DFT results

With revPBE+D3, we obtain for B1 cadmium oxide (remark: without LO-TO splitting) a top zone-centre optical mode of 254 cm-1. Measurements on it find a highest zone-centre phonon of 262 cm⁻¹ (rocksalt, infrared measurements). With PBE+D3, we obtain for CuAu-I-type platinum manganese a V/N of 14.2 Å³ per atom. Experimentally, it has a volume of 14.66 Å³/atom (diffraction). With r2SCAN0, we obtain for lithium tetraborate (I4<sub>1</sub>cd) a modulus of elasticity in shear (isotropic) of 47.5 GPa, a Young's modulus of a randomly oriented polycrystal of 104 GPa, an isotropic transverse contraction ratio of 0.0958, a C11 of 138 GPa, a C12 of -1.2 GPa and a C13 of 25.8 GPa. When it is measured, the C11 is 135 GPa (tetragonal (4mm), single crystal), the C12 is 1.1 GPa and the C13 is 33.5 GPa (tetragonal (4mm), single crystal). Calculations on CaTe<sub>2</sub>O<sub>5</sub> (P2<sub>1</sub>/c) with PBE+D3 (remark: of the electrons alone, at long wavelengths) yield a refractive index n of 1.98 and an optical anisotropy Δn of 0.187. With MS2, we obtain for zirconium germanate (I4<sub>1</sub>/a) a V/N of 10.5 Å³ per atom. As measured, ZrGeO4 (I41/a) has a volume of 10.41 Å³/atom (diffraction). With revPBE+D3, we obtain for CdCl2-type CoCl2 (R-3m) (remark: D3 may have made this false; of the electrons alone, at long wavelengths) a refractive index n of 2.55 and an optical anisotropy Δn of 0.867. In the lab, CoCl2 (R-3m) shows a refractive index of 1.51 (at 630 nm). Calculations on BeAlSiO4(OH) (P21/c) with PBE+D3 yield an ε<sub>∞</sub> of 2.88. With r2SCANh, we obtain for Ba<sub>3</sub>V<sub>4</sub>O<sub>13</sub> (C2/c) a calculated smallest direct gap of 4.38 eV. With r2SCAN, we obtain for alpha-germanium selenide (Pnma) an ε<sub>∞</sub> of 11.1. With revPBE+D3, we obtain for Nd<sub>3</sub>Ni<sub>13</sub>B<sub>2</sub> (P6/mmm) a lattice parameter a of 4.957 Å and a c-axis length of 10.802 Å. In experiments on it, a = 5.023 Å (298 K). With PBE0, we obtain for beryllonite (sodium beryllium phosphate) a total (electronic + ionic) dielectric constant of 6.7. Calculations on Co3S4 (Fd-3m) with PBE0 yield a Co spin moment of 2.45 μB. Calculations on rock-salt silver bromide (Fm-3m) with r2SCAN+D4 yield a bulk modulus B<sub>0</sub> of 48 GPa. Experiment gives AgBr (Fm-3m) a bulk modulus of 40.8 GPa (single crystal, 298 K, from single-crystal elastic constants). Calculations on chlorargyrite (silver chloride) (based on the r2SCAN crystal structure) with HLE17 yield a calculated VBM–CBM gap of 2.62 eV. Measurements on AgCl (Fm-3m) find a band gap of 3.2 eV (indirect). Calculations on half-Heusler LuPtBi (F-43m) with r2SCANh yield a θ<sub>D</sub> of 223 K. When LuPtBi (F-43m) is measured, the Debye temperature is 190 K (cubic half-Heusler, calorimetric, specific heat). With revPBE+D3, we obtain for K<sub>3</sub>Nb<sub>2</sub>AsSe<sub>11</sub> (Cc) an E<sub>f</sub> of -0.69 eV per atom. With HSE06+D3, we obtain for orthorhombic YFeO3 (Pnma) an ε<sub>∞</sub> of 4.97. Calculations on face-centered cubic nickel with rev-vdW-DF2 yield a V/N of 10.7 Å³ per atom. Experimentally, Ni (Fm-3m) has a volume of 10.94 Å³/atom (diffraction). Calculations on beta-lead fluoride with r2SCAN0 (remark: without LO-TO splitting) yield a top zone-centre optical mode of 251 cm-1. As measured, PbF2 (Fm-3m) has a highest zone-centre phonon of 257 cm⁻¹ (300 K, Raman scattering). Calculations on CdI2-type zirconium diselenide with r2SCAN yield a lattice parameter a of 3.805 Å and a c-axis length of 6.420 Å. As measured, ZrSe2 (P-3m1) has a = 3.79, c = 6.18 Å (CdI2 type). Calculations on alpha-Bi2O3 (P21/c) (on the r2SCAN structure) with HSE06 with spin-orbit coupling yield a calculated VBM–CBM gap of 3.08 eV. Measurements on it find a band gap of 2.8 eV (approximate). With r2SCANh, we obtain for fluorite-type strontium fluoride a highest zone-center phonon frequency with LO-TO splitting of 392 cm-1 and a ν<sub>LO</sub>(Γ) of 392 cm-1. Measurements on SrF2 (Fm-3m) find a zone-centre LO phonon of 384 cm⁻¹ (fluorite, 80 K). With MS2, we obtain for tetraberyllium boride (P4/nmm) a C33 of 310 GPa, a C44 of 178 GPa and a C66 of 111 GPa. With r2SCAN0, we obtain for 2H-MoSe2 (P63/mmc) an ε<sub>∞</sub> of 11.3. As measured, MoSe2 (P63/mmc) has an electronic permittivity of 17.1 (2H, in the basal plane, infrared reflectivity).